First-principles data

## LiZn2ScO4 (I-42m)
HSE06 results
calculated smallest direct gap: 4.558 eV

## Hf4ZrTiN4O6 (Cm), at 2 GPa
HSE06 results
calculated smallest direct gap: 3.715 eV
median energy of the optical transitions: 8.423 eV

## ordered Ga0.8Al0.2Sb (Cm, monoclinic), uniaxial strain ∥ [0001]: -0.75%
PBEsol results
remark: doubtful: it relaxed to a cell whose proportions differ from the given one's by over 8%
calculated smallest direct gap: 0.089 eV
experimental value: Ga0.8Al0.2Sb (alloy, F-43m): band gap = 0.94 eV (300 K, cast ingot, p-type 8.6e17 to 2.8e18 cm-3, optical)

## N (Immm, orthorhombic), pressure: 6 GPa
HSE06+D3 results
calculated smallest direct gap: 9.103 eV
hole mass (harmonic mean over directions): 2.952 m_e
experimental value: N2 (Pa-3): optical gap = 8.5 eV (film, 6 K, VUV absorption)

## wurtzite-stannite Cu2HgGeS4 (Pmn21, orthorhombic)
HSE06 results
calculated smallest direct gap: 1.297 eV
experimental value: band gap = 1.6 eV (high-temperature orthorhombic)

## C5FeO5 (C2/c, monoclinic), pressure: 0.5 GPa
HSE06+D3 results
calculated smallest direct gap: 4.895 eV

## C6H4INO (P21)
DD-PBE0 results
calculated smallest direct gap: 2.550 eV

## RbF (Fm-3m, cubic), at the lattice parameters of CsF
GW (G0W0@PBE) results
calculated smallest direct gap: 8.371 eV
experimental value: unstrained RbF (Fm-3m): band gap = 10.3 eV

## C5H10N10O2 (P-1, triclinic)
HSE06+D3(BJ) results
calculated smallest direct gap: 4.805 eV
hole mass (harmonic mean over directions): 4.125 m_e

## Ba2BiTaO6 (R-3, rhombohedral)
HSE06 results
calculated smallest direct gap: 3.638 eV
median energy of the optical transitions: 8.569 eV
experimental value: Ba2BiTaO6 (R-3): band gap = 3.2 eV (film, 40 nm, optical absorption)

## RbCaRhF6 (F-43m, cubic)
RS-DDH results
calculated smallest direct gap: 6.864 eV

## Ag3InAl2Se6 (I-42d, tetragonal)
HSEsol results
calculated smallest direct gap: 1.679 eV

## Cs2K2ZnBi2 (R-3m, rhombohedral)
PBEsol results
calculated smallest direct gap: 0.783 eV

## C6H3Br3 (C2/c, monoclinic)
HSE06+D3 results
calculated smallest direct gap: 4.505 eV
hole mass (harmonic mean over directions): 1.753 m_e

## TiSn3S7Se (R3m, rhombohedral), uniaxial strain ∥ [0001]: +1%
evGW@r2SCAN results
calculated smallest direct gap: 1.761 eV

## NiZnGe6N6 (Fm-3m, cubic)
OFR2 results
calculated smallest direct gap: 0.308 eV